Simulation summary

formula; space group; system; functional; remark; average volume per atom [Å^3/atom]; expt.
VNi5; F-43m; -; rMS-RPBEl; -; 11.1; -
Al4AsS3; I4/mmm; +1.2% uniaxial strain along [001]; HSEsol; -; 17.0; -
SrMg2PtSn; Fmm2; -; r2SCAN+SOC; -; 24.7; -
zinc-blende CdSe; F-43m; -; optB86b-vdW; -; 29.1; CdSe (P63mc): volume = 28.05 Å³/atom (diffraction)
monoclinic SrCaBi4O8; Cm; -; r2SCAN+D3(BJ); -; 17.4; -
CdMgSSe; R3m; +0.75% biaxial strain in the (0001) plane; MS-PBEl; -; 26.5; -
cubic Au7Co; Fm-3m; -; DFT-r2SCAN; not the ground state; 17.0; -
monoclinic Pb2CdSe2Te; Cm; -; MACE-MPA-0 (machine-learned potential); -; 29.6; -
orthorhombic RbNa2AgO2; Pnnm; -; DFT-HSE06; -; 19.2; -
trigonal CaAu2AgZn2; P-3m1; -; HSE03; -; 19.6; -
hexagonal Au5Ag; P-62m; -; SCAN+rVV10; -; 16.9; -
SnGe7C2; I-4m2; +2% biaxial strain in the (100) plane; DFT (LDA); -; 18.6; -